{"formula": "MgP₂Ru", "sg": "R3m", "case": "under an applied pressure of 1 GPa", "xc": "r²SCAN", "density of states within about 0.2 eV of the Fermi energy [states/eV per atom]": 0.830, "mean magnitude of the group velocity on the Fermi surface [10⁵ m/s]": 3.480}
{"formula": "MoO₆Re", "sg": "P6/mmm", "case": "+1% (101̄0) biaxial strain", "xc": "GGA-PBEsol", "remark": "doubtful", "density of states within about 0.4 eV of the Fermi energy [states/eV per atom]": 0.241, "E_strain [meV per atom]": 3.919}
{"formula": "Ba₂NbO₆Zr", "sg": "Fm3̄m", "xc": "GGA-PBEsol", "density of states within about 0.2 eV of the Fermi energy [states/eV per atom]": 0.202, "GH [GPa]": 94.65, "Young's modulus (Voigt–Reuss–Hill average) [GPa]": 240.3, "single-crystal elastic constant C11 [GPa]": 338.4, "single-crystal elastic constant C12 [GPa]": 91.60, "single-crystal elastic constant C44 [GPa]": 79.17}
{"formula": "PSbZn₃", "sg": "Pmm2", "case": "+2.4% biaxial (001) strain at constant perpendicular cell length", "xc": "GGA-PBEsol", "density of states within about 0.2 eV of the Fermi energy [states/eV per atom]": 0.189, "mean in-plane normal stress in the tension-positive convention [GPa]": 3.047}
{"formula": "PbZrO3", "sg": "I4/mcm", "xc": "GGA-PBEsol", "theoretical electronic band gap [eV]": 2.0}
{"formula": "HfSSe", "sg": "P3m1", "xc": "LDA", "bulk modulus B [GPa]": 45}
{"formula": "ordered ReS₀.₅Te₁.₅", "sg": "P3m1", "xc": "rVV10", "density of states within about 0.2 eV of the Fermi energy [states/eV per atom]": 1.105}
{"formula": "ordered Cd₀.₅Zn₀.₅O", "sg": "P4̄m2", "xc": "HSE", "theoretical electronic band gap [eV]": 1.5}
{"formula": "yttrium tantalate (YTaO₄)", "sg": "Cmmm", "observed": "YTaO4 (C2/c): band gap 5.0 eV (transmittance)", "xc": "LDA", "theoretical minimum direct band gap [eV]": 2.674}
{"formula": "Zr3N", "sg": "R-3c", "xc": "MACE-MPA-0 (machine-learned potential)", "remark": "without LO-TO splitting", "ω_max(Γ) [1/cm]": 471}
{"formula": "S₂Se₅Zn₇", "sg": "R3m", "xc": "PBE+D3(BJ)", "theoretical minimum direct band gap [eV]": 1.184}
{"formula": "tin monosulfide (SnS)", "case": "freestanding sheet", "xc": "PET-OMat-S (machine-learned potential)", "average two-dimensional elastic modulus E2D [N/m]": 25.94}
{"formula": "ordered AgTa₀.₅Nb₀.₅O₃", "sg": "R3", "case": "+2% (0001) biaxial strain", "xc": "GGA-PBE", "cell parameter a [angstrom]": 5.681, "unit-cell edge length c [angstrom]": 13.72, "volumetric mass density [g/cm³]": 7.605, "average nearest-neighbor distance [angstrom]": 2.048, "minimum distance from Nb to its nearest neighbors [angstrom]": 1.921, "longest Nb–X distance (X = first-shell neighbor) [angstrom]": 2.132}
{"formula": "GeHfO₈Si₂", "sg": "P2", "xc": "LAK", "remark": "doubtful: it includes the strain energy of another functional's geometry", "ΔEf [eV/atom]": -2.7}
{"formula": "zinc blende Si₀.₅Ge₀.₅", "observed": "Si0.5Ge0.5 (alloy, amorphous): optical gap 1.45 eV (film, hydrogenated a-Si,Ge:H, about 50 at.% Ge, glow discharge, Tauc plot)", "xc": "GGA-PBE", "theoretical electronic band gap [eV]": 0.6}
{"formula": "MoN₆Nb₂Ta₂V", "sg": "P6̄", "case": "uniaxial [0001] strain of +3%", "xc": "r²SCAN", "V/N [Å3/atom]": 11}